2H-GaP, (112̄0) surface, thickness t = 9.6 Å; HSE06@PBE; calculated direct band gap: 2.580 eV [measured: GaP (wurtzite, P63mc): band gap = 2.13 eV (nanostructure, 4 K)]
Zn₆CdO₇ [C2/m, monoclinic], N substitutional on O (N_O) (site 1 of 4), 7.14% N substitution; PBE; lattice parameter a: 10.30 angstrom; cell length b: 3.087 angstrom; lattice parameter c: 9.446 angstrom; average bond length at the dopant site (6 nearest neighbors): 2.201 angstrom; relative change in mean atomic volume: 0.091 %
NiSiAs [F4̄3m, cubic], (110) surface, thickness t = 7.9 Å; LDA; nearest-neighbor distance averaged over all atoms: 2.312 angstrom; distance between the top and bottom atomic planes of the slab: 5.894 angstrom; shortest interatomic distance d_min: 2.223 angstrom
ZrSe2, sheet; PBE; E_vac − E_CBM: 5.12 eV